Within PBEsol, SrMnS3 (P6_3mc) (remark: doubtful: it includes the strain energy of another functional's geometry) is found to have a heat of formation of -1.14 eV per atom.

HfW (Pm-3m) (under biaxial strain of +1.6% in the (110) plane) was studied in PET-OMAD-S (machine-learned potential), where its strain energy Es equals 4.551 meV per atom and its average in-plane stress (tensile positive) equals 2.524 GPa.

Fe2PtPd (Pmmm) was studied in PET-OMat-S (machine-learned potential), where its heat of formation equals -0.16 eV per atom.

ordered TiS0.5Se1.5 (P3m1) was studied in optB88-vdW (remark: doubtful), where its mean density of states in a window of roughly ±0.2 eV centred on EF equals 0.217 states/eV per atom.

Within PET-OMat-S (machine-learned potential), β-PbO2 (P42/mnm) (-0.8% uniaxial strain along [110]) (remark: without LO-TO splitting) is found to have a top zone-centre optical mode of 579 cm^-1. Experimentally, unstrained PbO2 (P42/mnm) has a highest zone-centre phonon of 653 cm⁻¹ (Raman).

Within PBEsol, Cd3SeTe2 (Imm2) (pressure: 2 GPa) is found to have a longest Se–X distance (X = first-shell neighbor) of 2.625 Å and a ΔV/V0 of -3.928 %.

α-GdB3O6 was studied in PBEsol, where its reciprocal of the direction-averaged inverse hole effective mass equals 2.017 m_e and its maximum local spin moment equals 6.796 μ_B.

A 2D form of WHfTe4 (cell parameters taken from WMoTe4) was studied in r2SCAN, where its WF equals 4.93 eV.

A 2D form of TaSe2 was studied in PBEsol, where its WF equals 5.43 eV.

Pb2PtMoF12 (C2/m) was studied in PBE (remark: doubtful: the gap is so narrow that the bands may be inverted), where its effective mass of electrons equals 7.20 m_e.

Hf5Co4Ni (P4/mmm) (+3% biaxial strain in the (001) plane) was studied in LDA, where its magnetization M equals 0.00 μB/atom.

MnCoNi6 (P4/mmm) (under biaxial strain of -1.6% in the (001) plane) was studied in PBEsol, where its V/N equals 10.5 Å^3/atom.

cubic SrNbO3 was studied in PBEsol, where its V/N equals 12.9 Å^3/atom. When SrNbO3 (Pnma) is measured, the volume is 13.07 Å³/atom (diffraction).

Ga2AlAs3 (P3m1) (under biaxial strain of -2.4% in the (10-10) plane) was studied in PBE, where its strain energy Es equals 12.19 meV per atom and its average in-plane stress (tensile positive) equals -3.482 GPa.

Within PBE0@PBE, a 2D form of GeSb2SeTe3 (remark: doubtful: the step to a band edge, which was taken from another method's bands, may not hold here) is found to have a calculated Eg^dir of 1.691 eV.

Within PBE, Sb3AgSn (Cm) is found to have a mean density of states in a window of roughly ±0.2 eV centred on EF of 0.531 states/eV per atom.

Within MEAM (force field), CoFe (Pmm2) (under biaxial strain of -2% in the (001) plane) is found to have a strain energy Es of 12.18 meV per atom and an average in-plane stress (tensile positive) of -8.878 GPa.

Within PBE, TiVCN (R3m) is found to have a heat of formation of -1.06 eV per atom.

Within MACE-MPA-0+D3(BJ) (machine-learned potential), Sn2GeSiO8 (R3m) is found to have a V/N of 24.0 Å^3/atom.

PbSi4C7 (P-6) was studied in GFN1-xTB (tight binding), where its reciprocal of the direction-averaged inverse hole effective mass equals 0.441 m_e.

MnZnO2 (P3m1) (under uniaxial strain of +1.6% in the [1-100] direction, other dimensions fixed) was studied in rigid-ion Morse (force field) (remark: not the ground state), where its strain energy Es equals 1.559 meV per atom and its uniaxial tensile stress (negative in compression) equals 2.440 GPa.

Within r2SCAN, a sheet of Fe2SSe (+3% uniaxial strain along a shortest lattice vector) (remark: doubtful: the k-mesh, or the interpolation on it, may be too coarse) is found to have a WF of 4.69 eV.

InGaN2 (P3m1) (-1.5% biaxial strain in the (0001) plane) was studied in GFN1-xTB (tight binding), where its lowest zone-center optical phonon frequency (negative if imaginary) equals 78.75 cm^-1.

Within PBE, MgFe12Cd12Al4 (I-43m) is found to have a maximum local spin moment of 2.370 μ_B.

IrCo3GeSi3 (Pm) (cell parameters taken from IrPt3GeSi3) was studied in optB88-vdW, where its mean density of states in a window of roughly ±0.2 eV centred on EF equals 0.754 states/eV per atom.

ScCoH2 (Pmmm) was studied in PBEsol, where its ρ equals 4.892 g/cm3, its mean NN distance equals 1.720 Å, its length of lattice vector a equals 2.740 Å, its cell length b equals 3.232 Å, its unit-cell edge length c equals 4.059 Å and its mean distance d_avg of the 4 nearest atoms from the Co site equals 1.635 Å.

A 2D form of ZnO was studied in PBE0@PBE, where its ionisation energy equals 6.15 eV.

hexagonal Gd2O3 was studied in LDA+U, where its V/N equals 13.6 Å^3/atom. In the lab, Gd2O3 (Ia-3) shows a volume of 15.80 Å³/atom (293 K, diffraction).

Within LDA, rock-salt VC (pressure: 5 GPa) is found to have a V/N of 8.4 Å^3/atom. Experiment gives VC (Fm-3m) at ambient pressure a volume of 9.14 Å³/atom (diffraction).

SnSi5C6 (P3m1) (+1.6% uniaxial strain parallel to [0001]) was studied in GFN1-xTB (tight binding), where its reciprocal of the direction-averaged inverse hole effective mass equals 1.172 m_e, its strain energy Es equals 3.627 meV per atom and its uniaxial tensile stress (negative in compression) equals 6.220 GPa.

Within PBE, L1₀-ordered AuAg (-1.5% uniaxial strain parallel to [100]) is found to have a unit-cell edge length c of 4.245 Å, a ρ of 14.24 g/cm3, a mean NN distance of 2.866 Å, a d_min(Au–first shell) of 2.866 Å, a longest Au–X distance (X = first-shell neighbor) of 2.948 Å and a mean transverse strain ε_trans of 0.634 %.

MgZn2S3 (P3m1) was studied in revPBE (remark: doubtful: it includes the strain energy of another functional's geometry), where its heat of formation equals -0.95 eV per atom.